DFT results

Calculations on tetragonal silver cadmium iodide (I-42m, tetragonal) with r2SCAN+rVV10 yield a total (electronic + ionic) dielectric constant of 6.4. With r2SCAN, we obtain for rhombohedral Rb2BaSnF6 (R3, rhombohedral) a net magnetic moment μ of 0.00 μB per atom. Calculations on trigonal potassium dithionate (P321, trigonal) with r2SCAN yield a calculated band gap of 6.02 eV. Calculations on rhombohedral MgTlAs (R-3m, rhombohedral) with r2SCAN+rVV10 yield a net magnetic moment μ of 0.00 μB per atom. With r2SCAN, we obtain for AlTaO4 (Cmmm) a total (electronic + ionic) dielectric constant of 43.3. With r2SCAN, we obtain for cubic tungsten(VI) oxide (Pm-3m, cubic) (remark: without LO-TO splitting) a highest phonon wavenumber at q = 0 (without LO–TO splitting) of 575 cm-1. With HSE06, we obtain for trigonal tungsten sulfoselenide (P-3m1, trigonal) a calculated band gap of 1.46 eV. In experiments on WSeS (P3m1), the optical gap is 1.89 eV (film, 1 layer, 4 K, reflectance contrast and photoluminescence). With at 0 K, r2SCAN, we obtain for rhombohedral Li2ZrTeO6 (R3, rhombohedral) a largest clamped electro-optic coefficient of 4.65 pm/V, a maximum n³r (clamped) of 38.4 pm/V and a n³r^S/ε in the optimum orientation (ε ∥ applied field) of 1.44 pm/V. Calculations on LuTeI (Cmcm) with DD-r2SCANH with spin-orbit coupling yield a smallest vertical gap relative to the band gap Eg, both from DD-r2SCANH of 0.13 eV. With r2SCAN, we obtain for CsYMo2O8 (P-3m1) a volumetric mass density of 3.51 g/cc, a formation energy with respect to competing phases of 20 meV atom⁻¹ and an atomisation energy per atom of 5.86 eV/atom. With HSE06, we obtain for rhombohedral MgSnS3 (R-3, rhombohedral) a calculated band gap of 2.33 eV. With r2SCAN, we obtain for tetragonal BaZn2Sn2 (P4/nmm, tetragonal) a solar absorptivity of a planar surface of 42 %, a Q_LSP (−ε′/ε″) at 532 nm of 0.00, a reflectance at 532 nm of 57 % and a T_vis (daylight, 10 nm thick film) of 18 %. Calculations on Ir5CuZn2B2 (P4/mbm) with r2SCAN yield a net magnetic moment μ of 0.00 μB per atom. Calculations on TlSnF3 (Cc) with r2SCAN+rVV10 yield a volumetric mass density of 6.68 g/cc, a formation energy with respect to competing phases of 8 meV atom⁻¹ and an atomisation energy per atom of 3.92 eV/atom. With HSE06, we obtain for tetragonal LiSrN (P42/mmc, tetragonal) a net magnetic moment μ of 0.00 μB per atom. With rev-vdW-DF2, we obtain for Sn2SI2 (R-3m) an enthalpy of formation of -0.50 eV/atom. With r2SCAN, we obtain for rhombohedral TlAl3(BO3)4 (R32, rhombohedral) an enthalpy of formation of -2.66 eV/atom. Calculations on tetragonal PdBi2 (I4/mmm, tetragonal) with r2SCAN yield a volumetric mass density of 11.50 g/cc, a formation energy with respect to competing phases of 63 meV atom⁻¹, an atomisation energy per atom of 3.04 eV/atom and a density of states at the Fermi level of 0.43 per eV per atom. When it is measured, the density is 11.87 g/cm³ (β, X-ray density). Calculations on hexagonal Lu2TaAlC2 (P63/mmc, hexagonal) with r2SCAN yield a net magnetic moment μ of 0.00 μB per atom. Calculations on TlCrSn2S6 (P-31m) with r2SCAN+rVV10 yield a mean atomic volume of 26.6 Å³/atom. Calculations on TlReO4 (Pnma) with r2SCAN yield a mean atomic volume of 18.2 Å³/atom. As measured, TlReO4 (P21/c) has a volume of 18.22 Å³/atom (diffraction). With r2SCAN, we obtain for cubic potassium hexafluoroarsenate (F-43m, cubic) an electronic dielectric constant of 1.80. Calculations on tetragonal HfTe (P4/nmm, tetragonal) with linear response in PBEsol yield a λ of 0.64. With r2SCAN, we obtain for CsTlC4O4 (I-4m2) a mean atomic volume of 18.8 Å³/atom.